{"formula": "orthorhombic SmCsGeSe₄", "sg": "P2₁2₁2₁", "observed": "a = 6.707, b = 7.067, c = 18.334 Å (298 K, diffraction, on the paper's own axes)", "xc": "r²SCAN+rVV10", "lattice constant a [Å]": 6.713, "unit cell dimension b [Å]": 7.075, "lattice parameter c [Å]": 18.255}
{"formula": "Tl2O3", "sg": "Ia-3", "observed": "a = 10.59 Å (D5_3 (bixbyite type), diffraction)", "xc": "HSE06+D3", "lattice constant a [Å]": 10.464}
{"formula": "lanthanum orthoferrite (LaFeO₃)", "observed": "a = 5.556, b = 5.565, c = 7.862 Å (orthorhombic perovskite, powder, 300 K, Pbnm setting, on the paper's own axes)", "xc": "BLYP", "lattice constant a [Å]": 5.752, "unit cell dimension b [Å]": 7.973, "lattice parameter c [Å]": 5.616}
{"formula": "rhombohedral nickel(II) carbonate", "sg": "R3̄c", "observed": "a = 4.602, c = 14.729 Å (calcite structure, powder, 300 K, energy-dispersive XRD)", "xc": "vdW-DF2", "lattice constant a [Å]": 4.715, "lattice parameter c [Å]": 15.123}
{"formula": "Li2SiO3", "sg": "Cmc21", "observed": "a = 9.394, b = 5.404, c = 4.649 Å (298 K, diffraction, on the paper's own axes)", "xc": "r²SCAN0", "lattice constant a [Å]": 9.307, "unit cell dimension b [Å]": 5.333, "lattice parameter c [Å]": 4.632}
{"formula": "orthorhombic gadolinium manganite", "sg": "Pnma", "observed": "a = 5.318, b = 5.866, c = 7.431 Å (orthorhombic distorted perovskite (Pbnm), single crystal, Pbnm setting, on the paper's own axes)", "xc": "r²SCAN0", "lattice constant a [Å]": 5.852, "unit cell dimension b [Å]": 7.394, "lattice parameter c [Å]": 5.309}
{"formula": "V2CAs", "sg": "P63/mmc", "observed": "a = 3.111, c = 11.39 Å (293 K, powder XRD)", "xc": "BLYP", "lattice constant a [Å]": 3.170, "lattice parameter c [Å]": 11.471}
{"formula": "orthorhombic chrome carbide", "observed": "a = 5.533, b = 2.829, c = 11.472 Å (diffraction, on the paper's own axes)", "xc": "BLYP", "lattice constant a [Å]": 5.563, "unit cell dimension b [Å]": 2.826, "lattice parameter c [Å]": 11.577}
{"formula": "mixed-valence perovskite AuCsBr₃", "observed": "a = 7.787 Å (tetragonal distorted perovskite, single crystal, 298 K, single-crystal X-ray diffraction)", "xc": "LDA", "lattice constant a [Å]": 7.486, "lattice parameter c [Å]": 10.931}
{"formula": "hexagonal RbScSe₂O₆", "sg": "P6₃mc", "observed": "a = 5.593, c = 12.233 Å (298 K, diffraction)", "xc": "MS2", "lattice constant a [Å]": 5.619, "lattice parameter c [Å]": 12.393}
{"formula": "monoclinic W₁₀O₂₉", "sg": "P2/m", "observed": "a = 12.08, b = 3.782, c = 23.62 Å (polycrystal, powder X-ray diffraction, on the paper's own axes)", "xc": "r²SCANh", "lattice constant a [Å]": 12.022, "unit cell dimension b [Å]": 3.765, "lattice parameter c [Å]": 23.638, "β [°]": 94.26}
{"formula": "HoIr", "sg": "Pm-3m", "observed": "a = 3.383 Å (CsCl type)", "xc": "optB88-vdW", "lattice constant a [Å]": 3.403}
{"formula": "orpiment (arsenic(III) sulfide)", "observed": "a = 4.263, b = 9.606, c = 12.184 Å (monoclinic alpha (orpiment), 300 K, P21/c setting, synchrotron powder XRD, on the paper's own axes)", "xc": "rVV10", "lattice constant a [Å]": 4.231, "unit cell dimension b [Å]": 9.594, "lattice parameter c [Å]": 12.442, "β [°]": 109.42}
{"formula": "indium(III) phosphide", "observed": "a = 5.869 Å (zincblende, table headed low temperature)", "xc": "r2SCAN", "lattice constant a [Å]": 5.907}
{"formula": "monoclinic molybdenum oxydichloride", "sg": "C2/m", "observed": "a = 12.721, b = 3.755, c = 6.524 Å (monoclinic NbOCl2-type layered, on the paper's own axes)", "xc": "B3LYP", "remark": "it relaxed far from the starting structure", "lattice constant a [Å]": 19.110, "unit cell dimension b [Å]": 3.783, "lattice parameter c [Å]": 6.707, "β [°]": 104.39}
{"formula": "K3B6O10Cl", "sg": "R3m", "observed": "a = 10.075, c = 8.864 Å (296 K, diffraction)", "xc": "vdW-DF2", "lattice constant a [Å]": 10.220, "lattice parameter c [Å]": 8.980}
{"formula": "Na3MoO4Cl", "sg": "P4/nmm", "observed": "a = 7.494, c = 5.341 Å (296 K, diffraction)", "xc": "r²SCAN+D3", "lattice constant a [Å]": 7.405, "lattice parameter c [Å]": 5.264}
{"formula": "B11 AuTi", "observed": "a = 3.33 Å (TiCu type (B11), room-temperature phase)", "xc": "LAK", "lattice constant a [Å]": 3.356, "lattice parameter c [Å]": 6.254}
{"formula": "β-triniobium octabromide", "observed": "a = 7.08, c = 38.975 Å (diffraction)", "xc": "r²SCAN0", "lattice constant a [Å]": 7.091, "lattice parameter c [Å]": 40.882}
{"formula": "monoclinic Yb₃K₆P₅S₂₀", "sg": "C2/c", "xc": "BLYP", "lattice constant a [Å]": 28.297, "unit cell dimension b [Å]": 13.205, "lattice parameter c [Å]": 26.458, "β [°]": 118.59}
{"formula": "trigonal sodium sulphite", "sg": "P3̄", "observed": "a = 5.459, c = 6.179 Å (single crystal, X-ray diffraction)", "xc": "HSE06", "lattice constant a [Å]": 5.473, "lattice parameter c [Å]": 6.148}
{"formula": "γ-germanium(IV) nitride", "observed": "a = 8.213 Å (powder, X-ray diffraction)", "xc": "vdW-DF-cx", "lattice constant a [Å]": 8.243}
{"formula": "CsTbCdSe3", "sg": "Cmcm", "observed": "a = 4.261, b = 15.832, c = 11.11 Å (153 K, diffraction, on the paper's own axes)", "xc": "PBE0", "lattice constant a [Å]": 4.294, "unit cell dimension b [Å]": 16.195, "lattice parameter c [Å]": 11.186}
{"formula": "CsCl-type CdTm", "sg": "Pm3̄m", "observed": "a = 3.663 Å (CsCl type, 298 K)", "xc": "AM05", "lattice constant a [Å]": 3.639}